Simulation summary

According to r²SCAN, Ra3SiO5 in I4/mcm has a magnetization M of 0.0 μ_B/atom.
At the r2SCAN+rVV10 level, SrBiCuTe3 in Cmcm shows a B0 of 43 GPa.
At the r²SCAN level, CaMn2B6 in Immm shows a ρ of 4.30 g/cc, an E_coh of 5.53 eV per atom and a Fermi-level density of states of 0.224 per eV per atom.
At the r²SCAN level, CsFeSeF in Ima2 shows a largest local moment of 3.17 Bohr magnetons, a magnetisation μ0M of 0.00 T and an E(lowest non-FM order) − E(FM) of -99 meV per magnetic atom.
According to r2SCAN+rVV10, PbMg2Se3 in P-3m1 has a shear modulus μ of 37 GPa and a Young modulus of 92 GPa.
At the r2SCAN+U level, NaNiF4 in C2 shows a formation energy ΔEcp relative to the most competing phases of 28 meV/atom.
According to r2SCAN+rVV10, SrBrCl in Pnma has an atomic volume of 29 Å³/atom.
At the r²SCAN level, Fe2GeO4 in Fd-3m shows an enthalpy of formation of -1.5 eV per atom.
Experiment gives Cs2SnCl6 (Fm-3m) a band gap of 3.9 eV (vacancy-ordered double perovskite). At the PBE level, vacancy-ordered double perovskite Cs2SnCl6 in Fm-3m shows a calculated E_gap of 2.6 eV.
At the a search for the first decomposition (r2SCAN), in part estimated by learned potentials level, LiTlCaO3 in Imm2 shows a first-step weight loss due to O2 release of 1.6 %.
At the G0W0 from r2SCAN level, SrO2 in I4/mmm (start: r²SCAN) shows a minimum over k of Ec(k) − Ev(k) in r2SCAN-based G0W0 of 5.92 eV and an Eg,dir − Eg (G0W0 on r2SCAN) of 0.00 eV.
At the HSE06 level, KLiSi2 in C2/c shows a calculated smallest direct gap of 1.34 eV.
At the r²SCAN level, TaNbS in P4/nmm shows an enthalpy of formation of -0.8 eV per atom.
At the r²SCAN level, LiBaBi in P63/mmc shows a ρ of 5.82 g/cc, a formation energy ΔEcp relative to the most competing phases of -67 meV/atom and an E_coh of 3.00 eV per atom.
At the r2SCAN+rVV10 level, Cs3W5S10F3 in P1 shows an atomic volume of 22 Å³/atom.
According to r2SCAN+rVV10, K2SnBi in Pbcm has an atomic volume of 36 Å³/atom.
At the r2SCAN+rVV10 level, Mg5CdP2N2 in P4/mmm shows a magnetization M of 0.0 μ_B/atom.
At the r²SCAN level, TlBeCl4 in P-3 shows a ρ of 4.04 g/cc, a formation energy ΔEcp relative to the most competing phases of 36 meV/atom and an E_coh of 3.12 eV per atom.
According to r2SCAN+rVV10, LiBiS2 in R-3m has a calculated smallest direct gap of 1.71 eV.
According to r2SCAN+rVV10, Tl2TeBr6 in Fm-3m has a ρ of 5.78 g/cc, a formation energy ΔEcp relative to the most competing phases of 16 meV/atom and an E_coh of 2.46 eV per atom.
According to r²SCAN, Hf7Ge3O20 in C2 has a ρ of 9.13 g/cc and an E_coh of 6.95 eV per atom.
At the r2SCAN+rVV10 level, Tl2AgSbSe4 in I-42m shows a ρ of 7.18 g/cc and an E_coh of 2.98 eV per atom.
At the r²SCAN level, Ni3PdTe4 in P-3m1 shows a ρ of 8.60 g/cc, a formation energy ΔEcp relative to the most competing phases of 54 meV/atom, an E_coh of 3.58 eV per atom and a Fermi-level density of states of 0.60 per eV per atom.
At the r²SCAN level, Mn4FeCo2 in I4/mmm shows an enthalpy of formation of -0.1 eV per atom.
At the rev-vdW-DF2 level, Cl2O in I41/amd shows a ρ of 2.30 g/cc and a formation energy ΔEcp relative to the most competing phases of 222 meV/atom.
According to r²SCAN, PbSnO3 in R3c has a magnetization M of 0.0 μ_B/atom.
At the r2SCAN+rVV10 level, KAg2VS4 in I-42m shows an atomic volume of 23 Å³/atom.
Measurements on SrZnO2 (Pnma) find a volume of 13.90 Å³/atom (diffraction). According to PBE, SrZnO2 in Pnma has an atomic volume of 14 Å³/atom.
According to r²SCAN, Cu2FeCrS4 in P1 has a largest local moment of 3.34 Bohr magnetons, a magnetisation μ0M of 0.00 T and an E(lowest non-FM order) − E(FM) of -165 meV per magnetic atom.
At the an optimally tuned hybrid with spin-orbit coupling level, Li7Ge2O6F3 in Cmc21 shows a calculated E_gap of 8.6 eV.
At the r2SCAN+U level, Mn3Fe2O2F8 in P21/c shows a ρ of 4.17 g/cc and a formation energy ΔEcp relative to the most competing phases of 28 meV/atom.
At the r2SCAN+U level, Fe2CrVO6 in R3 shows a ρ of 5.14 g/cc and a formation energy ΔEcp relative to the most competing phases of 10 meV/atom.